trigonal Ge4SiSn3 [#156], +1.5% equibiaxial strain in (0001), other strain components zero by PBE+D3+SOC -> average DOS within approximately ±0.2 eV of the Fermi level 0.084 states/eV per atom
LiAg3Pd2H4 [Amm2] by DFT-PBEsol -> average DOS within approximately ±0.2 eV of the Fermi level 0.144 states/eV per atom
tetragonal AuGaO2 [#99] by r2SCAN+rVV10 -> average DOS within approximately ±0.2 eV of the Fermi level 0.401 states/eV per atom, average Fermi velocity 6.316 10⁵ m/s
rhombohedral BiCuSe2 [#160] by DFT-PBE -> average DOS within approximately ±0.2 eV of the Fermi level 0.356 states/eV per atom, average Fermi velocity 3.316 10⁵ m/s
Li4SnSiP4 [Amm2] by PBE+D3(BJ) -> average DOS within approximately ±0.2 eV of the Fermi level 0.208 states/eV per atom
monoclinic Co3Mn [#10] by DFT-PBE -> average DOS within approximately ±0.2 eV of the Fermi level 1.169 states/eV per atom, average Fermi velocity 2.473 10⁵ m/s, spin polarisation of the electronic states near the Fermi level -46.23 %, max. atomic spin moment ms 2.808 Bohr magnetons [measured: Co0.75Mn0.25 (alloy, Fm-3m): ordered moment = 0.6 μB (for Co, average moment)]
tetragonal MnO6PtSr2 [#123] by LAK -> average DOS within approximately ±0.2 eV of the Fermi level 0.419 states/eV per atom, spin polarisation of the electronic states near the Fermi level 28.28 %
rhombohedral AsFHg2 [#160] by RPBE -> average DOS within approximately ±0.2 eV of the Fermi level 0.223 states/eV per atom
hexagonal AgLiSn [#194] by r2SCAN+SOC (remark: doubtful) -> average DOS within approximately ±0.2 eV of the Fermi level 0.248 states/eV per atom
TaSi4C3Ge2 [R3m] by GFN1-xTB (tight binding) -> average DOS within approximately ±0.2 eV of the Fermi level 0.429 states/eV per atom
monoclinic BFe2Sb [#4], (001) biaxial strain, ε = +2.25% by DFT-r2SCAN -> average DOS within approximately ±0.2 eV of the Fermi level 0.453 states/eV per atom, spin polarisation of the electronic states near the Fermi level -41.42 %, max. atomic spin moment ms 2.659 Bohr magnetons
tetragonal GeSiV [#107] by DFT-PBEsol -> average DOS within approximately ±0.2 eV of the Fermi level 0.433 states/eV per atom, average Fermi velocity 4.781 10⁵ m/s
hexagonal Ba2CuS3 [#174] by DFT-PBEsol -> average DOS within approximately ±0.2 eV of the Fermi level 0.693 states/eV per atom, spin polarisation of the electronic states near the Fermi level -33.76 %, max. atomic spin moment ms 0.317 Bohr magnetons
rhombohedral AlBPSb [#160], under an applied pressure of 4 GPa by r2SCAN+D3(BJ) -> average DOS within approximately ±0.2 eV of the Fermi level 0.276 states/eV per atom, average Fermi velocity 10.14 10⁵ m/s
IrCoAl2 [P4/mmm] by DFT-PBE -> average DOS within approximately ±0.2 eV of the Fermi level 0.286 states/eV per atom, average Fermi velocity 4.380 10⁵ m/s, spin polarisation of the electronic states near the Fermi level 30.20 %, max. atomic spin moment ms 0.348 Bohr magnetons
cubic CoFeNi2 [#216] by DFT-PBE -> average DOS within approximately ±0.2 eV of the Fermi level 1.131 states/eV per atom, average Fermi velocity 2.202 10⁵ m/s, spin polarisation of the electronic states near the Fermi level -70.63 %, max. atomic spin moment ms 2.715 Bohr magnetons
NbZr2O6 [I4/mmm], +3.6% biaxial strain in the (110) plane by DFT-PBE -> average DOS within approximately ±0.2 eV of the Fermi level 0.593 states/eV per atom, energy relative to the unstrained structure 45.15 meV atom⁻¹, mean in-plane stress σ∥ (positive = tensile) 17.78 GPa
cubic Fe7Ni [#229], +1.6% equibiaxial strain in (111), other strain components zero by DFT-PBE -> average DOS within approximately ±0.2 eV of the Fermi level 0.860 states/eV per atom, spin polarisation of the electronic states near the Fermi level -31.09 %, max. atomic spin moment ms 2.666 Bohr magnetons, energy relative to the unstrained structure 5.602 meV atom⁻¹, mean in-plane stress σ∥ (positive = tensile) 5.426 GPa
hcp copper [#194], (10-10) biaxial strain, ε = +0.75% by PW91 -> average DOS within approximately ±0.2 eV of the Fermi level 0.321 states/eV per atom, average Fermi velocity 9.815 10⁵ m/s
HfTiSi4 [Amm2], +1.5% uniaxial strain along [100], other dimensions held by r2SCAN+rVV10 -> average DOS within approximately ±0.2 eV of the Fermi level 0.215 states/eV per atom
hexagonal Mn3P2Pt3Sb [#174] by DFT-r2SCAN -> average DOS within approximately ±0.2 eV of the Fermi level 0.301 states/eV per atom, spin polarisation of the electronic states near the Fermi level 32.77 %, max. atomic spin moment ms 3.958 Bohr magnetons
cubic AuPt [#221] by DFT-PBEsol -> average DOS within approximately ±0.2 eV of the Fermi level 0.713 states/eV per atom, average Fermi velocity 4.606 10⁵ m/s, energy per atom referenced to the Pm structure 64.52 meV atom⁻¹
tetragonal AgAlCo [#107] by DFT-r2SCAN (remark: doubtful) -> average DOS within approximately ±0.2 eV of the Fermi level 0.448 states/eV per atom
hexagonal La2MoN4V [#187], (0001) biaxial strain, ε = +2% by DFT-PBEsol -> average DOS within approximately ±0.2 eV of the Fermi level 0.396 states/eV per atom, energy relative to the unstrained structure 8.284 meV atom⁻¹, mean in-plane stress σ∥ (positive = tensile) 5.191 GPa
monoclinic Cu2H [#12], lattice fixed to that of V2H by optB86b-vdW -> average DOS within approximately ±0.2 eV of the Fermi level 0.186 states/eV per atom, average Fermi velocity 8.630 10⁵ m/s
cubic Cd2MnRh [#225] by DFT-PBE -> average DOS within approximately ±0.2 eV of the Fermi level 0.657 states/eV per atom, average Fermi velocity 4.524 10⁵ m/s, spin polarisation of the electronic states near the Fermi level -28.52 %, max. atomic spin moment ms 3.731 Bohr magnetons
hexagonal TaN (tantalum nitride) [#194] by optB86b-vdW -> average DOS within approximately ±0.2 eV of the Fermi level 0.253 states/eV per atom, average Fermi velocity 4.852 10⁵ m/s
Fe2PCl [P4mm], -1% uniaxial strain along [110] by DFT (LDA) -> average DOS within approximately ±0.2 eV of the Fermi level 0.709 states/eV per atom, average Fermi velocity 2.349 10⁵ m/s, spin polarisation of the electronic states near the Fermi level -27.22 %, max. atomic spin moment ms 2.009 Bohr magnetons
tetragonal AgCd2Sn2 [#141] by revTPSS -> average DOS within approximately ±0.2 eV of the Fermi level 0.394 states/eV per atom
trigonal Mo2W [#164], ε = +3% along [0001], all other strain components zero by DFT-PBE -> average DOS within approximately ±0.2 eV of the Fermi level 0.583 states/eV per atom, average Fermi velocity 7.111 10⁵ m/s, energy relative to the unstrained structure 17.22 meV atom⁻¹, uniaxial stress (tension positive) 11.23 GPa
ReS4W, free-standing 2D crystal, biaxial in-plane strain ε = +2% by MS2 -> average DOS within approximately ±0.2 eV of the Fermi level 0.521 states/eV per atom
trigonal BInP2 [#156], lattice fixed to that of GaBP2 by DFT-PBEsol -> average DOS within approximately ±0.2 eV of the Fermi level 0.200 states/eV per atom, average Fermi velocity 3.779 10⁵ m/s